DFT results

- TiSiO4 [P-6m2]: SevenNet-l3i5+D3(BJ) (machine-learned potential) V/N 20.8 Å³/atom
- BaO6PbTi2 [P4/mmm], (110) in-plane biaxial strain of -1%: PBEsol V/N 12.2 Å³/atom
- hexagonal lithium iodide: PBE V/N 33.4 Å³/atom; vs experimental value: LiI (Fm-3m): volume 27.00 Å³/atom (diffraction)
- NiO6Se2Sr [C2/c]: PBE+U V/N 15.8 Å³/atom
- hcp Co [P63/mmc], -4.5% biaxial strain in the (0001) plane: SevenNet-l3i5 (machine-learned potential) V/N 10.0 Å³/atom; vs experimental value: unstrained Co (P63/mmc): volume 11.07 Å³/atom (diffraction)
- octalithium stannate [R-3]: PET-OMat-S (machine-learned potential) V/N 9.0 Å³/atom; vs experimental value: volume 8.77 Å³/atom (diffraction)
- AlCuInMn [P4mm]: PET-OMat-S (machine-learned potential) V/N 15.2 Å³/atom
- CsCl-type MnPd, uniaxial strain ∥ [001]: -2%: PBEsol V/N 14.3 Å³/atom; vs experimental value: unstrained MnPd (Pm-3m): volume 15.63 Å³/atom (diffraction)